Crystal	Symmetry	Case	Theory	Result	measured
AlMnPt	P63/mmc, no. 194	-	r2SCAN meta-GGA	magnetization M 1.34 μ_B/atom	-
double perovskite F6InNaRb2	-	-	r2SCAN meta-GGA	ρ_calc 4.33 g/cc; energy above the lowest-energy combination of other phases -49 meV atom⁻¹; cohesive energy per atom 4.04 eV atom⁻¹	-
BaSrO2	R-3m	-	HSE06 hybrid DFT	theoretical band-gap energy 4.00 eV	-
Ba2InAsTe2	Pnma	-	r²SCAN+rVV10	mean atomic volume 35.6 Å3/atom	-
Pt3Si	Pnma	-	r2SCAN meta-GGA	shear modulus of elasticity 49 GPa; modulus of elasticity in tension 136 GPa	-
(110)-oriented C-type praseodymium(III) oxide surface	-	-	r2SCAN meta-GGA	E_surf 1.10 J/m2	-
Pd6AuAl	C2/m	-	r2SCAN meta-GGA	mean atomic volume 15.0 Å3/atom	-
Ga2S3	C2221	(010) surface	r2SCAN meta-GGA	E_surf 0.46 J/m2	-
Ag16Mg7SnGe8Se32	P-4	-	HSEsol	mean atomic volume 25.4 Å3/atom	-
(001)-oriented CsSbSr surface	P4/nmm, no. 129	-	r²SCAN+rVV10	ionization potential (semilocal DFT) 2.49 eV; electron affinity Eea calculated with a semilocal XC functional 0.54 eV	-
Mg2N2Zn	I4/mmm, no. 139	-	r2SCAN meta-GGA	mean atomic volume 11.8 Å3/atom	-
BiGeITe2	R3m, no. 160	-	r²SCAN+D4	mean atomic volume 33.9 Å3/atom	-
tin(IV) carbonate	P21/c, no. 14	He interstitial (He_{i})	r2SCAN meta-GGA	He–host binding energy for a single guest atom -0.40 eV; relaxation volume Ω_rel of an interstitial helium atom 16.7 Å³; change in the cell's net magnetic moment due to a single helium interstitial 0.00 μB	-
Mg5PbPd5Rh	Pmmm, no. 47	-	r2SCAN meta-GGA	mean atomic volume 16.2 Å3/atom	-
potassium disilicate	I4/mcm, no. 140	-	r2SCAN meta-GGA	mean atomic volume 19.4 Å3/atom	K2Si2O5 (Cc): volume 15.15 Å³/atom (150 K, diffraction)
SrIn2O4	Fd-3m	-	HSE06 hybrid DFT	theoretical Eg (direct) 3.31 eV	SrIn2O4 (tunnel structure, Pnma): band gap 3.6 eV
As3Fe4GeTe4	P1, no. 1	-	r2SCAN meta-GGA	magnetization M 0.08 μ_B/atom	-
AuCs2F	Pnma, no. 62	-	a fit to the RPA's screening (on r²SCAN's bands)	range-separation parameter μ 1.17 Å⁻¹	-
Fr2O2Pb	P-1, no. 2	substitutional F on the O site (F_{O})	r²SCAN, against HSE06's band edges	dopant donor ionization energy EC − ED 0.98 eV; depth of the deepest CTL from the closest band edge 0.98 eV	-
strontium metasilicate	P212121, no. 19	-	r²SCAN+rVV10	theoretical band-gap energy 5.43 eV	-
BCZr4	Imma, no. 74	-	r2SCAN meta-GGA	magnetization M 0.00 μ_B/atom	-
B7BeLa2	Pnma, no. 62	-	r²SCAN+rVV10	magnetization M 0.00 μ_B/atom	-
(001)-oriented Co12Ni9Te4 surface	P4mm, no. 99	-	RPBE	adsorption energy of atomic hydrogen at the GGA-RPBE level 0.09 eV; adsorption energy of atomic oxygen at the GGA-RPBE level 2.56 eV; ΔE_H* − ΔE_O* (RPBE) -2.46 eV	-
BeGeP2	I-42d, no. 122	-	r2SCAN meta-GGA	bulk modulus 91 GPa	-